Simulation summary

formula & space group & system & theory & remark & result & observed \\
\hline
In2S3 & R-3c & - & r²SCANh & - & theoretical widest gap near the Fermi level 1.593 eV; theoretical gap between filled and empty levels 1.593 eV & In2S3 (beta, tetragonal, I41/amd): band gap = 2.0 eV (single crystal, optical absorption) \\
Si9C & I-4 & neutral F interstitial, 30-atom cell & vdW-DF & - & theoretical widest gap near the Fermi level 0.983 eV; theoretical gap between filled and empty levels 0.000 eV & - \\
Ge3 Mg1 O8 Zn1 & No. 8 & point defect Sb_Ge (site 1 of 2), 16.7% Sb-doped & HSE06 hybrid DFT & - & theoretical widest gap near the Fermi level 3.463 eV; theoretical gap between filled and empty levels 0.000 eV & - \\
CsCuCdSe2 (cesium copper cadmium selenide) & No. 67 & point defect I_Se, 1 out of 12 & HISS & - & theoretical widest gap near the Fermi level 1.111 eV; theoretical gap between filled and empty levels 0.559 eV; net spin moment of the cell 1 μB; largest spin moment on one atom 0.154 μB & - \\
Hg3 S4 Te4 Zn5 & No. 6 & - & ωB97X & - & theoretical widest gap near the Fermi level 4.524 eV; theoretical gap between filled and empty levels 4.524 eV & - \\
Ca3MnN3 (calcium manganese nitride) & No. 63 & point defect O_N (5-fold site), 1 out of 12 & HSE12 & - & theoretical widest gap near the Fermi level 1.420 eV; theoretical gap between filled and empty levels 1.420 eV; net spin moment of the cell 1 μB; largest spin moment on one atom 3.048 μB & - \\
Cd1 Mg1 S1 Te1 & No. 25 & point defect Bi_Te, 1 out of 8 & HSE06 hybrid DFT & doubtful: the cells may be in different spin or electronic states, so their differences needn't come from the stated change & theoretical widest gap near the Fermi level 0.751 eV; theoretical gap between filled and empty levels 0.000 eV & - \\
MgCd2HgSe4 (magnesium cadmium mercury selenide) & No. 121 & - & MVS & - & theoretical widest gap near the Fermi level 1.983 eV; theoretical gap between filled and empty levels 1.983 eV & - \\